First-principles data

With vdW-DF2, we obtain for tetragonal VPt8 (I4/mmm, #139) a density of states within about 0.4 eV of the Fermi level of 1.067 states/eV per atom.
With r2SCAN, we obtain for the neutral H_i defect in monoclinic Pd4AuAl (C2/m, #12) (36-atom cell) a density of states within about 0.4 eV of the Fermi level of 0.454 states/eV per atom.
Calculations on tetragonal ZrTi2V (P4/mmm, #123) with r2SCAN-L yield a density of states within about 0.4 eV of the Fermi level of 1.571 states/eV per atom.
Calculations on S substituting for Te (site 1 of 3) in Sn4Te5 (P-3m1) (5% S) with LDA yield a density of states within about 0.4 eV of the Fermi level of 0.492 states/eV per atom.
With PBEsol, we obtain for the Hf_Zr defect in tetragonal Sc3ZrSn2 (P-4m2, #115) (1 in 4) a density of states within about 0.4 eV of the Fermi level of 0.846 states/eV per atom.
Calculations on Ba2MgAl7 (P-4m2) with r2SCAN yield a density of states within about 0.4 eV of the Fermi level of 0.271 states/eV per atom.
Calculations on the In_Au defect (site 2 of 3) in monoclinic BaAu12 (C2/m, #12) (1 in 24) with r2SCAN+D3(BJ)-ATM+SOC yield a density of states within about 0.4 eV of the Fermi level of 0.270 states/eV per atom.
Calculations on the Ti_Sc defect in monoclinic ScZrCoGe2 (C2/m, #12) (25% Ti) with v2-sregTM yield a density of states within about 0.4 eV of the Fermi level of 0.621 states/eV per atom.
With LAK, we obtain for trigonal SrCaSi4 (P-3m1, #164) a density of states within about 0.4 eV of the Fermi level of 0.135 states/eV per atom.
With r2SCAN, we obtain for tetragonal SrPtAs (I41md, #109) a density of states within about 0.4 eV of the Fermi level of 0.395 states/eV per atom.
Calculations on Nb substituting for Ba in cubic perovskite BaMoO3 (Pm-3m) (1 in 8) with vdW-DF-cx (remark: doubtful: the cell's symmetry or starting geometry may have kept it from a lower structure) yield a density of states within about 0.4 eV of the Fermi level of 0.489 states/eV per atom.
With PBEsol, we obtain for the neutral V_Sn defect in tetragonal Pt6PdSn (P4/mmm, #123) (32-atom cell) a density of states within about 0.4 eV of the Fermi level of 1.091 states/eV per atom.
Measurements on Y2Fe17 (R-3m) find an ordered moment of 1.94 μB (for Fe, 10 K, neutron powder diffraction). Calculations on Th2Zn17-type Y2Fe17 with r2SCAN yield a density of states within about 0.4 eV of the Fermi level of 0.598 states/eV per atom, a spin polarisation near the Fermi level of -52.87 % and a largest spin moment on one atom of 2.916 μB.
With HSE06, we obtain for the Fe_V defect in tetragonal NbV2Ga2 (P4/mbm, #127) (1 in 12) a density of states within about 0.4 eV of the Fermi level of 0.357 states/eV per atom, a spin polarisation near the Fermi level of -37.69 %, a net spin moment of the cell of 9.561 μB and a largest spin moment on one atom of 2.943 μB.
With r2SCAN, we obtain for the Ge_Sn defect (site 1 of 2) in tetragonal Pd12CuSn3 (P4/mmm, #123) (1 in 6) a density of states within about 0.4 eV of the Fermi level of 0.613 states/eV per atom.
With PBEsol, we obtain for the C_O defect in tetragonal LaYSbO2 (I4mm, #107) (1 in 10) a density of states within about 0.4 eV of the Fermi level of 0.354 states/eV per atom.
With optB88-vdW, we obtain for tetragonal La2Ir4Sn3Ge (P-4m2, #115) a density of states within about 0.4 eV of the Fermi level of 0.571 states/eV per atom.
With HSE06, we obtain for N substituting for Se (next to 3 Mg and 3 Sc) in MgScSe2 (P-3m1) (1 in 18) a density of states within about 0.4 eV of the Fermi level of 0.229 states/eV per atom.
With HSE06, we obtain for the neutral V_Al defect (site 4 of 4) in trigonal CaMg3Al8 (P3m1, #156) (36-atom cell) a density of states within about 0.4 eV of the Fermi level of 0.388 states/eV per atom.
Calculations on Ni substituting for Fe in LaFeSn3 (I4mm) (1 in 5) with PBEsol yield a density of states within about 0.4 eV of the Fermi level of 0.547 states/eV per atom.
With SCAN+rVV10, we obtain for the neutral V_Te defect (site 2 of 2) in trigonal Pt5S5Se3Te2 (P3m1, #156) (45-atom cell) a density of states within about 0.4 eV of the Fermi level of 0.245 states/eV per atom.
Calculations on tetragonal La2Pd3InSi4 (P-4m2, #115) with PBEsol yield a density of states within about 0.4 eV of the Fermi level of 0.343 states/eV per atom.
Calculations on HfTiTeS2Se (P1) with rev-vdW-DF2 yield a density of states within about 0.4 eV of the Fermi level of 0.312 states/eV per atom and an energy of mixing from HfTiS3Se and HfTiTe3Se in the Cm structure of 23.13 meV/atom.
Calculations on a neutral O interstitial in ZnAl (P4/nmm) (32-atom cell) with WC (remark: doubtful) yield a density of states within about 0.4 eV of the Fermi level of 0.323 states/eV per atom.
Calculations on tetragonal Cu3SiTe4 (I-42m, #121) with mBEEF yield a density of states within about 0.4 eV of the Fermi level of 0.447 states/eV per atom.
With HSEsol, we obtain for orthorhombic Ni3B (trinickel boride) (Cmcm, #63) a density of states within about 0.4 eV of the Fermi level of 0.378 states/eV per atom.
Calculations on Cl substituting for O (site 2 of 3) in BaNbP2O8 (C2/m) (1 in 24) with HISS (remark: doubtful: the average over energy may be far from the value at the Fermi level itself, and can even change the other way) yield a density of states within about 0.4 eV of the Fermi level of 0.182 states/eV per atom.
With HSE06, we obtain for Pd2AuTe6 (P-31m) a density of states within about 0.4 eV of the Fermi level of 0.454 states/eV per atom.
With r2SCAN, we obtain for the Bi_Sb defect (next to 4 Ca and 8 Sb) in orthorhombic CaSb2 (calcium diantimonide) (Fddd, #70) (1 in 16) (remark: doubtful) a density of states within about 0.4 eV of the Fermi level of 0.281 states/eV per atom.
Calculations on the Ga_Sn defect in cubic MnCo2Sn (Fm-3m, #225) (12.5% Ga) with LDA yield a density of states within about 0.4 eV of the Fermi level of 0.544 states/eV per atom, a spin polarisation near the Fermi level of 35.43 %, a net spin moment of the cell of 39.1 μB and a largest spin moment on one atom of 3.207 μB.
With rSCAN, we obtain for Cu4SiGeTe6 (Cm) a density of states within about 0.4 eV of the Fermi level of 0.199 states/eV per atom.
Calculations on tetragonal Sr2Ir2GaSi (P4mm, #99) with LDA yield a density of states within about 0.4 eV of the Fermi level of 0.454 states/eV per atom.